## Rb2TeO3 [C2/m], (010) plane strained biaxially by +2%
PBE+D4 results
theoretical minimum direct band gap: 3.658 eV

## WSnO5 [I4mm]
rSCAN results
theoretical minimum direct band gap: 2.755 eV

## MoSeTe [P63mc], (0001) plane strained biaxially by +1.6%
PBEsol0 results
theoretical minimum direct band gap: 2.372 eV

## perovskite SnBaO3, under uniaxial strain of +1% in the [111] direction, other dimensions fixed
GW (G0W0@PBE) results
theoretical minimum direct band gap: 2.399 eV
measured: unstrained SnBaO3 (cubic perovskite, Pm-3m): smallest direct gap 3.1 eV (single crystal, optical transmission)

## Zn7MgS6Se2 [P3m1], (0001) plane strained biaxially by -3%
HSE results
theoretical minimum direct band gap: 2.670 eV

## cubic K2SiF6 [Fm-3m]
HSE06@PBE results
theoretical minimum direct band gap: 9.797 eV
measured: optical gap 9.6 eV (powder, 7.3 K, exciton peak in synchrotron VUV luminescence excitation spectrum)

## HfGeSi4N8 [Pm]
HSE06@PBE results
theoretical minimum direct band gap: 4.202 eV

## In3Ga2AlN6 [P3m1], -1.5% uniaxial strain along [11-20]
GGA-PBE results
theoretical minimum direct band gap: 0.208 eV